1. germanium telluride [Cmcm, No. 63]: SCAN+rVV10 volume 30 Å³ per atom; vs observed: GeTe (Fm-3m): volume = 26.81 Å³/atom (diffraction)
2. Ir2Ag5 [C2/m]: PBEsol (remark: without LO-TO splitting) highest zone-center phonon 200 cm⁻¹
3. intermetallic Ni5Au [P4/mmm, No. 123]: PET-OMat-S (machine-learned potential) bulk modulus 187 GPa
4. Na2Sc2S3Te [C2], on the lattice of Na2Al2S3Te: HSE06 calculated band gap 3.3 eV
5. Li2InAlSe4 [I-4]: EV93 hole mass (harmonic mean over directions) 0.721 m_e
6. Zn3S2Te [R3m]: vdW-DF3-opt1 formation energy -0.7 eV per atom
7. BaCu2Al [R-3m], +2.25% uniaxial strain along [0001]: HSEsol calculated band gap 0.0 eV
8. silver aluminium selenide [P3m1, No. 156]: PBEsol lowest optical phonon at the zone centre (negative if imaginary) 52.89 cm⁻¹
9. intermetallic Pd8NiPt [Cmmm, No. 65]: AM05 (remark: doubtful) magnetic moment 0.3 μB per atom
10. BaTeSe2 [P4mm, No. 99]: PBEsol density of states within about 0.4 eV of the Fermi level 0.205 states/eV per atom
11. intermetallic NbWMo3 [Cmcm, No. 63]: r2SCAN (remark: doubtful) energy of mixing from W2Mo3 and Nb2Mo3 in the I4/mmm structure -17.59 meV/atom
12. strontium tin phosphide (SrSnP) [P4/nmm, No. 129]: optB88-vdW density of states within about 0.2 eV of the Fermi level 0.279 states/eV per atom